How well do first-principles methods describe alpha-MnMoO4-type CrVO4?

Volume
- measured: 11.66 Å³/atom (293 K, diffraction)
- calculated, HSE: 11.68 Å³/atom
- calculated, r2SCAN+U+rVV10: 11.67 Å³/atom
- calculated, PET-OMat-S+D3(BJ) (machine-learned potential): 12.25 Å³/atom
- calculated, r²SCAN: 11.69 Å³/atom
- calculated, r2SCAN+U: 11.76 Å³/atom
- calculated, GGA-PBEsol: 11.51 Å³/atom